Calculations on LiAgSe (No. 4) (+1% biaxial strain in the (001) plane) with PET-OMat-S+D3(BJ) (machine-learned potential) yield a volume of 18 Å³ per atom. Calculations on Co3Sn2 (No. 166) (+1.5% biaxial strain in the (0001) plane) with PBEsol yield a volume of 15 Å³ per atom. With PBE, we obtain for ordered Al1.5In0.5O3 (No. 146) a volume of 10 Å³ per atom. Calculations on ZrNiCu (No. 189) with WC yield a volume of 15 Å³ per atom. With PBE+D3(BJ), we obtain for Bi2Sb2Se3Te3 (No. 160) (-1% biaxial strain in the (0001) plane) a volume of 29 Å³ per atom. Experiment gives unstrained LaAlO3 (Pm-3m) a volume of 11.11 Å³/atom (diffraction). With PBE+D3, we obtain for cubic perovskite LaAlO3 (-1% uniaxial strain along [001]) a volume of 11 Å³ per atom. With r2SCAN, we obtain for BaY2Ta2O9 (No. 139) (at 4 GPa) a volume of 13 Å³ per atom. With PBEsol, we obtain for TiNiGeSi (Pm) a volume of 14 Å³ per atom.